Computed values

r²SCAN+U predicts that AlWO4 [Cmmm] has a G of 130 GPa, a modulus of elasticity in tension of 331 GPa, a Poisson coefficient of 0.28, a density of 7.56 g/cm3, a hydrostatic bulk modulus of 248 GPa and a universal anisotropy factor AU of 1.4. Experiment gives AlWO4 (C2/m) a density of 7.69 g/cm³ (single crystal). r2SCAN predicts that RuB2-type OsB2 has a G of 180 GPa, a modulus of elasticity in tension of 456 GPa, a Poisson coefficient of 0.27, a density of 12.8 g/cm3, a hydrostatic bulk modulus of 322 GPa and a universal anisotropy factor AU of 0.86. When it is measured, the Young's modulus is 410 GPa (polycrystal, nanoindentation), the density is 12.828 g/cm³ (X-ray) and the bulk modulus is 365 GPa (X-ray diffraction under pressure). r2SCAN predicts that BaLaSi2 [Cmcm, no. 63] has a G of 33.2 GPa, a modulus of elasticity in tension of 79.4 GPa, a Poisson coefficient of 0.20, a density of 4.65 g/cm3, a hydrostatic bulk modulus of 41.6 GPa and a universal anisotropy factor AU of 0.65. r2SCAN gives Cu3VSe2S2 [Cmm2, no. 35] a G of 26.0 GPa, a modulus of elasticity in tension of 64.9 GPa, a Poisson coefficient of 0.25, a density of 4.68 g/cm3, a hydrostatic bulk modulus of 43.4 GPa and a universal anisotropy factor AU of 0.31. r2SCAN predicts that VCr4Mn5 [P4/mmm] has a G of 73.5 GPa, a modulus of elasticity in tension of 173 GPa, a Poisson coefficient of 0.18, a density of 6.33 g/cm3, a hydrostatic bulk modulus of 88.6 GPa and a universal anisotropy factor AU of 0.30. r2SCAN predicts that Na2Si2O5 [P21/c, no. 14] has a G of 36.5 GPa, a modulus of elasticity in tension of 87.9 GPa, a Poisson coefficient of 0.20, a density of 2.60 g/cm3, a hydrostatic bulk modulus of 48.8 GPa and a universal anisotropy factor AU of 0.45. As measured, it has a density of 2.6 g/cm³ (monoclinic). As measured, Na2Si2O5 (amorphous) has a shear modulus of 22.9 GPa and a Young's modulus of 60.3 GPa. r2SCAN predicts that ScZrIn6 [P4/mmm, no. 123] has a G of 21.9 GPa, a modulus of elasticity in tension of 59.6 GPa, a Poisson coefficient of 0.36, a density of 7.62 g/cm3, a hydrostatic bulk modulus of 72.9 GPa and a universal anisotropy factor AU of 0.14. r²SCAN+rVV10 gives LaMgSb2 [P4/nmm] a G of 32.1 GPa, a modulus of elasticity in tension of 80.6 GPa, a Poisson coefficient of 0.25, a density of 6.05 g/cm3, a hydrostatic bulk modulus of 54.7 GPa and a universal anisotropy factor AU of 0.08. r2SCAN predicts that Nd2Sn2O7 [Fd-3m] has a G of 94.7 GPa, a modulus of elasticity in tension of 242 GPa, a Poisson coefficient of 0.28, a density of 7.08 g/cm3, a hydrostatic bulk modulus of 181 GPa and a universal anisotropy factor AU of 0.00. Experiment gives Nd2Sn2O7 (Fd-3m) a bulk modulus of 199 GPa (polycrystal, ultrasonic resonance). r2SCAN gives Mn4Ni4GeSi3 [Pm, no. 6] a G of 81.5 GPa, a modulus of elasticity in tension of 206 GPa, a Poisson coefficient of 0.27, a density of 6.91 g/cm3, a hydrostatic bulk modulus of 145 GPa and a universal anisotropy factor AU of 0.58. r2SCAN predicts that Y3Mg2VS8 [R-3m] has a G of 26.7 GPa, a modulus of elasticity in tension of 71.0 GPa, a Poisson coefficient of 0.33, a density of 3.17 g/cm3, a hydrostatic bulk modulus of 68.6 GPa and a universal anisotropy factor AU of 0.46. r2SCAN gives ZnScAlS4 [Imma, no. 74] a G of 40.5 GPa, a modulus of elasticity in tension of 105 GPa, a Poisson coefficient of 0.30, a density of 3.26 g/cm3, a hydrostatic bulk modulus of 86.4 GPa and a universal anisotropy factor AU of 0.64.